Computed values

Na2CuInP2 (P-4m2); DFT (PBE); unit cell dimension a 4.134 angstrom; lattice constant c 7.115 angstrom; density ρ 3.910 g/cm^3; average nearest-neighbor distance ⟨dNN⟩ 2.732 angstrom; minimum interatomic distance 2.609 angstrom
ordered Ga0.8Al0.2Sb (Imm2); DFT (PBE); unit cell dimension a 4.399 angstrom; cell length b 21.96 angstrom; lattice constant c 6.201 angstrom; density ρ 5.071 g/cm^3; average nearest-neighbor distance ⟨dNN⟩ 2.688 angstrom; minimum interatomic distance 2.687 angstrom
Zr2AlN (P63/mmc), C substituting for N, 1 in 8; DFT (PBE); unit cell dimension a 3.262 angstrom; lattice constant c 14.43 angstrom; average distance from the dopant site to its 6 nearest neighbors 2.280 angstrom; change in average atomic volume 0.596 %
WZ GaAs; DFT (PBEsol); unit cell dimension a 4.011 angstrom; lattice constant c 6.608 angstrom; density ρ 5.218 g/cm^3; average nearest-neighbor distance ⟨dNN⟩ 2.461 angstrom; minimum interatomic distance 2.461 angstrom [observed: a = 3.989, c = 6.564 Å (powder); GaAs (phase not stated): density = 5317 kg/m³ (4 K)]
ordered W0.25Mo0.75Se0.5Te1.5 (Imm2), Sb at the Se position (Sb_Se), 1 out of 4; rVV10; unit cell dimension a 3.571 angstrom; cell length b 27.63 angstrom; lattice constant c 6.173 angstrom; average distance from the dopant site to its 3 nearest neighbors 2.783 angstrom; change in average atomic volume -0.008 %
ordered In0.5Ga0.5AlO3 (R3); DFT (PBE); unit cell dimension a 5.083 angstrom; lattice constant c 13.58 angstrom; density ρ 5.485 g/cm^3; average nearest-neighbor distance ⟨dNN⟩ 1.939 angstrom; average distance from Al to its 6 nearest neighbors 1.960 angstrom
HfWCN (P3m1), S at the N position (S_N), 25% S doping; DFT (PBEsol); unit cell dimension a 3.014 angstrom; lattice constant c 5.898 angstrom; average distance from the dopant site to its 6 nearest neighbors 2.372 angstrom; change in average atomic volume 5.471 %
2H-WSe2 (P63/mmc), vanadium at the W position, 12.5% V doping, -0.5% biaxial strain in the (0001) plane; PBE+D3(BJ); unit cell dimension a 3.264 angstrom; lattice constant c 12.69 angstrom; average distance from the dopant site to its 6 nearest neighbors 2.479 angstrom; change in average atomic volume -0.915 %
In2Ga5P5As2 (R3m); DFT (PBE); unit cell dimension a 4.033 angstrom; lattice constant c 69.31 angstrom
TiPdCdZn (Pmm2), Al at the Zn position (Al_Zn), 25% Al doping; DFT (PBEsol); unit cell dimension a 3.014 angstrom; cell length b 4.560 angstrom; lattice constant c 4.688 angstrom; average distance from the dopant site to its 12 nearest neighbors 2.834 angstrom; change in average atomic volume 0.760 %
TiIrO4 (Cmmm); DFT (PBE); unit cell dimension a 6.480 angstrom; cell length b 6.529 angstrom; lattice constant c 3.086 angstrom; density ρ 7.734 g/cm^3; average nearest-neighbor distance ⟨dNN⟩ 1.989 angstrom; minimum interatomic distance 1.984 angstrom
Zr2CS MAX phase (P63/mmc); DFT (PBEsol); unit cell dimension a 3.388 angstrom; lattice constant c 12.11 angstrom [observed: a = 3.412, c = 12.145 Å (powder XRD)]
B20 RuSi, Fe at the Ru position (Fe_Ru), 3.12% Fe doping; DFT (PBE); unit cell dimension a 4.728 angstrom; average distance from the dopant site to its 13 nearest neighbors 2.668 angstrom; change in average atomic volume -0.519 %
ordered SnS1.5Te0.5 (P3m1), Bi at the Te position (Bi_Te), 1 out of 4; PBE+D3(BJ); unit cell dimension a 3.709 angstrom; lattice constant c 12.50 angstrom; average distance from the dopant site to its 3 nearest neighbors 2.968 angstrom; change in average atomic volume 1.965 %
K2As2SnS6 (P-3); DFT (PBEsol); unit cell dimension a 6.667 angstrom; lattice constant c 7.228 angstrom [observed: a = 6.717, c = 7.204 Å (293 K, diffraction)]
MoReS4 (Cm); PBE+D3(BJ); unit cell dimension a 12.15 angstrom; cell length b 3.119 angstrom; lattice constant c 5.462 angstrom; density ρ 6.662 g/cm^3; average nearest-neighbor distance ⟨dNN⟩ 2.386 angstrom; β (conventional cell) 98.74 degrees
AsPTe3, 2D slab; DFT (PBE); unit cell dimension a 3.958 angstrom; cell length b 9.978 angstrom; vertical distance between the top and bottom atoms 5.989 angstrom
4Hc-TaSe2 (P63mc); PBE+D3(BJ); unit cell dimension a 3.426 angstrom; lattice constant c 24.87 angstrom; density ρ 8.904 g/cm^3; average nearest-neighbor distance ⟨dNN⟩ 2.595 angstrom; mean spacing of neighbouring layers 6.218 angstrom [observed: a = 3.436, c = 25.532 Å (4H(c)); TaSe2 (2H, P63/mmc): density = 8.66 g/cm³]
GeSi2O6 (C2); DFT (PBE); unit cell dimension a 8.802 angstrom; cell length b 5.000 angstrom; lattice constant c 5.586 angstrom; β (conventional cell) 90.67 degrees
ZrPtSi2 (Pmn21); DFT (PBEsol); unit cell dimension a 4.065 angstrom; cell length b 5.749 angstrom; lattice constant c 5.293 angstrom; density ρ 9.197 g/cm^3; average nearest-neighbor distance ⟨dNN⟩ 2.572 angstrom; minimum interatomic distance 2.504 angstrom
ZnCdTe2 (P-4m2); r2SCAN meta-GGA; unit cell dimension a 4.462 angstrom; lattice constant c 6.386 angstrom
Ba2CuO2Te (P4/mmm); DFT (PBE); unit cell dimension a 4.149 angstrom; lattice constant c 7.991 angstrom
Na2Sr2CS (P-6), Br at the S position (Br_S) (site 2 of 3), 1 out of 6; DFT (PBEsol); unit cell dimension a 7.210 angstrom; lattice constant c 8.764 angstrom; average distance from the dopant site to its 9 nearest neighbors 3.186 angstrom; change in average atomic volume 1.921 %
δ′-NbN (P63/mmc), O substituting for N, 1 in 18; DFT (PBEsol); unit cell dimension a 2.956 angstrom; lattice constant c 5.523 angstrom; average distance from the dopant site to its 6 nearest neighbors 2.229 angstrom; change in average atomic volume 0.238 %